Simulation summary

Crystal & Symmetry & Case & Theory & Remark & Result & experiment \\
\hline
Sb$_2$Te$_3$ (antimony(III) telluride) & - & 2D sheet, +0.5% biaxial strain in its plane & PBE & - & mean distance to the nearest neighbour 3.052 Å; height between the outermost atoms 7.366 Å; shortest distance from Sb to its first shell of neighbours 3.017 Å; longest distance from Sb to its first shell of neighbours 3.190 Å & - \\
ordered SrZr$_{0.5}$Ti$_{0.5}$O$_3$ & P4/mcc & +3% biaxial strain in the (001) plane & rigid-ion Morse (force field) & doubtful & volume 14 Å³/atom & - \\
ordered InAs$_{0.75}$P$_{0.25}$ & P$\bar{4}$3m & - & PBEsol & doubtful & lowest optical phonon at the zone centre (negative if imaginary) 51.05 cm⁻¹ & - \\
Si7C4Ge3 & Imm2 & +3% biaxial strain in the (001) plane & PBEsol & - & longest distance from Ge to its first shell of neighbours 2.357 Å; strain normal to the (001) plane -2.386 % & - \\
hcp elemental silver & P6$_3$/mmc & - & SCAN & - & calculated band gap 0.0 eV & Ag (Fm-3m): band gap = 0 eV (a metal, no gap) \\
CsGeI$_2$Br & Pmmm & +2% biaxial strain in the (001) plane & r2SCAN & - & volume 40 Å³/atom & - \\
NiCu3Al4 & Pmmm & +1.2% uniaxial strain along [100] & PBEsol & doubtful: the k-mesh, or the interpolation on it, may be too coarse & density of states within about 0.2 eV of the Fermi level 0.221 states/eV per atom & - \\
HfO2 & Pca21 & - & PBE & - & static dielectric constant 23 & HfO2 (orthorhombic ferroelectric, Pca21): static permittivity = 30 (approximate value, polycrystalline film) \\
ordered Ge$_{0.625}$Si$_{0.375}$ & P3m1 & +1% biaxial strain in the (0001) plane & AM05 & - & energy relative to the unstrained cell 2.536 meV/atom; mean in-plane stress, positive in tension 1.821 GPa & - \\
ordered Sn$_{0.75}$Si$_{0.25}$O$_2$ & Pmmm & - & PBEsol & - & volume 11 Å³/atom & - \\
Cu2InGaO4 & P-3m1 & - & PBE & - & mean electron effective mass 0.46 m_e & - \\
RbYS$_2$ & R$\bar{3}$m & +1% biaxial strain in the (11-20) plane & PET-OMAD-S (machine-learned potential) & without LO-TO splitting & highest zone-center phonon frequency 262 cm-1 & - \\
TaWN$_2$ & Cm & on the lattice of TaNbN2 & PBE & - & density of states within about 0.2 eV of the Fermi level 0.502 states/eV per atom & - \\
Hf3InN4 & Pm-3m & - & WC & - & density of states within about 0.2 eV of the Fermi level 0.278 states/eV per atom & - \\
cubic SrTiO3 & Pm-3m & at 4.5 GPa & rigid-ion Morse (force field) & - & bulk modulus 190 GPa & SrTiO3 (perovskite, cubic, Pm-3m) at ambient pressure: bulk modulus = 172.03 GPa (298 K, isothermal, from single-crystal elastic constants, ultrasonic pulse) \\
CsCl-type cesium bromide & - & at 6 GPa & PET-MAD-S 1.6 (machine-learned potential) & - & volume 32 Å³/atom & - \\
Cs4HfTiCl12 & R-3m & - & revPBE & - & calculated smallest direct gap 2.466 eV & - \\
Ba$_2$SnTiO$_6$ & Pmm2 & - & PBE & - & lattice constant a 4.098 Å; lattice constant b 8.140 Å; lattice constant c 4.179 Å; density 6.399 g/cm³; mean distance to the nearest neighbour 2.147 Å & - \\
4H-silicon carbide & - & +2% uniaxial strain along [11-20] & RPBE+D3 & - & lowest optical phonon at the zone centre (negative if imaginary) 189.7 cm⁻¹ & - \\
ScPb2TaS6 & Fm-3m & - & PBEsol & - & lattice constant a 9.676 Å; density 6.105 g/cm³; mean distance to the nearest neighbour 2.599 Å & - \\
alpha-silicon nitride & - & -0.8% biaxial strain in the (0001) plane & PBEsol & - & static dielectric constant 8 & unstrained Si3N4 (α, P31c): static permittivity = 7.68 (CVD, at 35 GHz, density 3.15 g/cm3) \\
NaZn$_2$Ge$_2$ & I4/mmm & at 0.5 GPa & PBE & - & lattice constant a 4.242 Å; lattice constant c 10.86 Å; density 5.081 g/cm³; mean distance to the nearest neighbour 2.676 Å; mean distance from the Na site to its 16 nearest neighbours 3.346 Å & - \\
ordered PtNiSi$_{0.5}$Ge$_{1.5}$ & Pm & -3% biaxial strain in the (001) plane & PBEsol & - & longest distance from Ge to its first shell of neighbours 2.693 Å; strain normal to the (001) plane 3.709 % & - \\
γ-triphosphorus pentanitride & Imm2 & - & PET-OMat-S (machine-learned potential) & - & volume 10 Å³/atom & volume = 9.25 Å³/atom (diffraction) \\